First-principles data

At the EAM (force field) level, Fe5CoNi4 [C2/m, No. 12] (strained +2.25% in shear between [010] and [001]) shows an energy relative to the unstrained cell of 1.918 meV/atom and a shear stress of 2.414 GPa.

At the PET-OMat-S (machine-learned potential) level, PtIrSi2 [Pmn21] (+2% biaxial strain in the (001) plane) shows a volume of 15.2 Å³ per atom.

At the rSCAN level, FeB-type YNi [Pnma] (-1.6% biaxial strain in the (001) plane) shows a density of states within about 0.2 eV of the Fermi level of 0.688 states/eV per atom.

According to rev-vdW-DF2, WReTe4 [P-6m2, No. 187] has a density of states within about 0.2 eV of the Fermi level of 0.616 states/eV per atom.

Experimentally, unstrained LaRu3Si2 (P63/m) has a volume of 16.55 Å³/atom (diffraction). At the optB86b-vdW level, LaRu3Si2 [P6/mmm, No. 191] (biaxially strained by +4.5% in the (0001) plane) shows a volume of 16.8 Å³ per atom.

At the PBE level, WC2 [P6222] shows a lowest optical phonon at the zone centre (negative if imaginary) of -438.0 cm⁻¹.

At the r²SCAN level, MoIn4 [Immm, No. 71] shows a net moment of 0.33 μB per atom.

At the PBE level, Co2HfSi2 [I4/mmm, No. 139] (under 16 GPa) shows a change in volume of -6.889 %.

At the r²SCAN level, ScGa2AlN4 [P-42m, No. 111] shows a lowest optical phonon at the zone centre (negative if imaginary) of 190.2 cm⁻¹, a mean electronic relative permittivity of 5.521, a long-wavelength refractive index (mean over directions) of 2.350 and a birefringence (extraordinary less ordinary index) of -0.023.

According to r2SCAN+D3(BJ), K2ZnH2Br2 [P4/mmm, No. 123] has a hole mass (harmonic mean over directions) of 0.723 m_e.

According to SCAN, ZrTiSiGe [Pmmm, No. 47] has a density of states within about 0.2 eV of the Fermi level of 0.452 states/eV per atom and a mean Fermi velocity of 3.855 10⁵ m/s.

According to PBE, TiSiO4 [Cmmm] has a hole mass (harmonic mean over directions) of 1.912 m_e, a shear modulus (Hill average) of 142.8 GPa and a Young's modulus (Hill average) of 355.6 GPa.

According to vdW-DF-cx, Ca2SrP2O8 [R-3m, No. 166] (+3.6% uniaxial deformation along [0001], cell otherwise fixed) has a hole mass (harmonic mean over directions) of 2.069 m_e.

According to rSCAN, HfZrN2 [P-6m2] has a density of states within about 0.2 eV of the Fermi level of 0.249 states/eV per atom.

At the PBE+D3(BJ) level, an atomically thin sheet of GeSnS2Se2 (biaxially strained in plane by -2.4%) shows an ionization potential of 5.51 eV.

At the PET-OMat-S (machine-learned potential) level, GaAlPSb [P3m1, No. 156] shows a bulk modulus of 57 GPa.

At the PBE+D3(BJ) level, ReSeTe [Pm, No. 6] shows a volume of 22.3 Å³ per atom.

According to PBEsol, TiSO5 [Pnma] (+0.8% biaxial strain in the (001) plane) (remark: doubtful) has a mean electron mass of 1.04 electron masses.

According to HSE06, ZrSi3O8 [R3m, No. 160] has a calculated band gap of 6.06 eV.

According to PBE, K3NbO8 [I-42m] has a mean electron mass of 2.48 electron masses.

At the vdW-DF-C09 level, NiBrI [R3m] (+1.5% biaxial strain in the (0001) plane) shows a largest spin moment on one atom of 1.277 μB.

According to r²SCAN, Ge2SiN4 [I-42d, No. 122] (biaxially strained by -0.75% in the (100) plane) has a volume of 10.6 Å³ per atom.

According to PBE0, Al3BN4 [P-43m] has a calculated band gap of 5.31 eV.

According to PBE, an atomically thin sheet of CuSnO2 (biaxially strained in plane by -0.75%) has an energy relative to the unstrained cell of 1.790 meV/atom.

According to LDA, B5P3As2 [R3m, No. 160] (biaxially strained by +3% in the (0001) plane) has a volume of 12.7 Å³ per atom.

According to PBEsol, GaAl4Sb5 [R3m] (remark: doubtful) has a mean electronic relative permittivity of 12.97 and a long-wavelength refractive index (mean over directions) of 3.602.

According to r2SCAN+D3(BJ), Cu5FBr4 [I4/mmm, No. 139] (remark: doubtful: the gap is so narrow that the bands may be crossed or inverted) has a calculated band gap of 0.09 eV.

According to MACE-MPA-0 (machine-learned potential), ordered ZnS0.5Se0.5 [Cm, No. 8] has a volume of 21.9 Å³ per atom.

At the PBE+D3(BJ) level, ZrCl4 [P2/c] (-2.4% biaxial strain in the (010) plane) shows a static permittivity of 6.2.

At the PBEsol level, Rb4HCl3 [P4/mmm] (-0.5% biaxial strain in the (100) plane) shows a volume of 33.2 Å³ per atom.

According to PBE, NaLi3Ta2Nb2O12 [Cm] has a volume of 15.1 Å³ per atom.

According to RPBE, ordered Sn0.25Si0.75O2 [C2, No. 5] (remark: doubtful) has a hole mass (harmonic mean over directions) of 4.211 m_e.